| compound | symmetry | expt. | functional | remark | result |
|---|---|---|---|---|---|
| La4Cu6MnS10 | P-1 | volume = 19.36 Å³/atom (diffraction) | r2SCAN | - | cell volume per atom 19.4 A^3/atom |
| orthorhombic YF3 | Pnma | volume = 11.96 Å³/atom (diffraction) | HSE06+D3 | - | cell volume per atom 11.8 A^3/atom |
| rhombohedral cadmium chloride | R3̄m | - | HSE06+D3 | the highest polar mode's | zone-center TO phonon frequency 205 cm⁻¹ |
| orthorhombic NaIn(TeO₃)₂ | Pbca | volume = 14.96 Å³/atom (298 K, diffraction) | r2SCAN+D4 | - | cell volume per atom 14.9 A^3/atom |
| delafossite cuprous ferrite | - | a = 3.034, c = 17.166 Å (diffraction) | r2SCAN+D3 | - | lattice parameter a 3.016 angstrom; lattice parameter c 17.071 angstrom |
| titanium tin carbide MAX phase | P6₃/mmc | shear modulus = 83.9 GPa, Young's modulus = 207.4 GPa, Poisson's ratio = 0.24 | PBE0 | - | shear modulus (isotropic average) 111 GPa; aggregate Young's modulus 267 GPa; Poisson coefficient ν in the isotropic approximation 0.207; elastic constant C11 311 GPa; elastic constant C12 89.6 GPa; elastic constant C13 66.8 GPa |
| A-lanthana | - | - | PBE | - | elastic constant C33 129 GPa; elastic constant C44 55.9 GPa; elastic constant C66 39.3 GPa |
| Ba | Im-3m | volume = 62.50 Å³/atom (5 K, diffraction) | vdW-DF3-opt2 | - | cell volume per atom 58.5 A^3/atom |